Computed values

According to r²SCAN, Al2MoO6 [P42/mnm] has a density of 4.74 g/cm³, an energy above competing phases of 58 meV/atom and a cohesive energy of 6.03 eV/atom.

At the DD-r2SCANH with spin-orbit coupling level, CdBe4Te5 [I-4] shows a theoretical band gap of 2.88 eV.

At the r2SCAN+rVV10, Reuss's bound at 300 K level, SrZn2Sb2 [P-3m1] shows a Reuss bulk modulus at 300 K by r2SCAN of 47.5 GPa.

According to r2SCAN+rVV10, harmonic, SrIn2As2 [P63/mmc, #194] has a lowest phonon among the waves that double the cell (negative if imaginary) by r2SCAN of 21 cm⁻¹, a highest phonon at Γ without the LO shift by r2SCAN of 212 cm⁻¹, a lowest optical phonon at Γ (negative if imaginary) by r2SCAN of 32 cm⁻¹, a mean phonon frequency by r2SCAN of 130 cm⁻¹, a zero-point energy by r2SCAN of 24.1 meV per atom and a ratio of the lowest phonon gap's upper edge to its lower by r2SCAN with dispersion forces (1 if there is no gap) of 1.04.

At the r2SCAN+U+rVV10 level, ScTe2 [Immm] shows a share of the heat-carrying phonons' scattering that is by four-phonon collisions at 300 K by the Boltzmann equation in r2SCAN+U of 5.5 %, a free path beyond which half of the heat is carried at 300 K by the Boltzmann equation in r2SCAN+U of 21.1 nm and a rise in the lattice thermal conductivity in r2SCAN+U with dispersion forces at 300 K with one isotope of each element of 1.2 %.

At the Boltzmann transport at a constant relaxation time (r2SCAN's bands fitted to HSE06's, with spin-orbit coupling) level, Na2AuSb [Cmcm, #63] (temperature: 600, bands: hse06) shows a Seebeck coefficient without doping at 600 K of -199 μV/K.

At the r2SCAN+rVV10 level, scheelite-type bismuth orthoarsenate shows a magnetic moment of 0.00 μB/atom.

At the r²SCAN level, Sc3Mg2Pd3 [P4/mmm, #123] shows a density of 5.58 g/cm³, an energy above competing phases of 48 meV/atom, a cohesive energy of 4.12 eV/atom and a states at Fermi level of 0.60 per eV per atom.

At the HSE06 with spin-orbit coupling level, PtIn6Ge2O9 [Fm-3m] shows a density-of-states mass of the n side's electrons of 0.78 mₑ and a theoretical excess of its least direct gap over that gap of 0.08 eV.

At the r2SCAN0, of the electrons alone, at long wavelengths level, BaMgO2 [P3121, #152] shows a birefringence of 0.016 and a refractive index of 1.768.

According to Meep, on r2SCAN+rVV10, Cu5Ge3 [P63/mcm, #193] has a contrast of the mask's dense lines of 92.6 % and a mask's difference in best focus between two pitches of 12.1 nm.

According to r²SCAN, Ca5Cd2 [Ibam, #72] has a width of the hyperbolic range of photon energy of 0.00 eV, a chroma C* of 3, a lightness L* of 85, a redness a* of 2, a yellowness b* of 2 and a least plasma energy over polarisations of 2.32 eV.

At the r2SCAN+U+rVV10 with independent particles and r2SCAN+U+rVV10's gap, where absorption reaches 1 per μm level, K3Mo2Br9 [P63/m, #176] shows a photon energy at which absorption reaches 1 per μm of 3.34 eV.

According to r2SCAN+rVV10, Na2Mg3F8 [C2/m] has a shear modulus of 26 GPa and a Young's modulus of 67 GPa.

At the HSE06+D3 level, AgMg2AlS4 [I-42m, #121] shows a theoretical least direct gap of 3.90 eV, a density of 3.06 g/cm³ and an energy above competing phases of 51 meV/atom.

At the r²SCAN level, Co2Ni [Pnma] shows a density of 9.15 g/cm³, an energy above competing phases of 23 meV/atom, a cohesive energy of 4.70 eV/atom and a states at Fermi level of 0.84 per eV per atom.

According to r²SCAN, Sr6YSc(BO3)6 [R-3, #148] has a bulk modulus of 78 GPa.

At the r2SCANh level, Cu2MgGeTe4 [I-42m, #121] shows a magnetic moment of 0.00 μB/atom.

According to isotropic Eliashberg theory in r2SCAN, Sc2Zn3Ga3 [Pmmm, #47] has a superconducting temperature by isotropic Eliashberg theory in r2SCAN of 0.1 K.

According to derived from AMSET without the carriers' screening of phonons (r2SCAN's bands fitted to HSE06's, with spin-orbit coupling), and from the phonons' Boltzmann equation (r2SCAN+rVV10), ordered CdTe0.8S0.2 [R3m, #160] has a peak figure of merit with holes at 900 K for the lattice scaled from 300 K of 0.456.

According to r²SCAN, Al2GeSe [I-42d] has a lattice thermal conductivity in its best direction at 300 K by the Boltzmann equation in r2SCAN of 22.91 W/(m K).

According to r²SCAN, Al7BN8 [Cm, #8] has a volume of 9.8 Å³/atom.

According to HSE, metamunirite (sodium vanadium trioxide) has a theoretical least direct gap of 4.70 eV. Measurements on NaVO3 (C2/c) find a band gap of 3.1 eV (powder, 295 K, diffuse reflectance).

At the r2SCAN+U level, Cs2CoSiO4 [Cmc21, #36] shows a bulk modulus of 39 GPa.

According to r²SCAN, CaCd4O5 [I4/m, #87] has a volume of 13.2 Å³/atom.

At the r2SCAN with the gap of HSE06, with independent particles level, MgGaAlS4 [Pnma, #62] shows a film's extinction coefficient k at 193 nm of 1.26 and a film's refractive index n at 193 nm of 3.14.

According to r²SCAN, Rb2SiAs2 [Ibam, #72] has a density of 3.57 g/cm³, an energy above competing phases of -96 meV/atom and a cohesive energy of 2.96 eV/atom.

At the r2SCAN+rVV10 level, the (011) surface of Cs2TeSe3 [P21/c] shows a surface energy of 0.19 J/m2.

According to r²SCAN, TcIr3Al4 [Pmmm, #47] (remark: the magnetic order is undecided) has a largest atomic moment of 0.62 μB, a magnetisation of 0.08 T, a size of the spin polarisation at Fermi level of 30 % and a lead of parallel spins over the best other order of 0.0 meV per magnetic atom.

According to Boltzmann equation in the hybrid HSE06, with Ba's mass set to 24, BaY2NiO5 [Immm] (temperature: 300, mass of: Ba, mass: 24.0) (remark: without scattering by spins) has a mean lattice thermal conductivity at 300 K by the Boltzmann equation in HSE06, with one element's mass changed of 3.43 W/(m K), a lattice thermal conductivity in its best direction at 300 K by the Boltzmann equation in HSE06, with one element's mass changed of 4.10 W/(m K), a lattice thermal conductivity in its worst direction at 300 K by the Boltzmann equation in HSE06, with one element's mass changed of 3.02 W/(m K), a ratio of the best direction's lattice thermal conductivity to the worst's at 300 K by the Boltzmann equation in HSE06, with one element's mass changed of 1.36, a mean lattice thermal conductivity with one isotope of each element at 300 K by the Boltzmann equation in HSE06, with one element's mass changed of 3.44 W/(m K) and a lattice thermal conductivity along a at 300 K by the Boltzmann equation in HSE06, with one element's mass changed of 4.10 W/(m K).

According to r2SCAN+U, Cr2TiO5(110) surface [Cmcm, #63] has a surface energy of 1.06 J/m2.

At the an optimally tuned hybrid (PBE-based) level, scandium oxysulphide [P-3m1, #164] shows a theoretical excess of the least direct gap over the band gap, by the optimally tuned hybrid of 0.71 eV, a tuned share of exact exchange at short range of 29.8 % and a spread of the Wannier function that it's tuned on of 2.12 Å².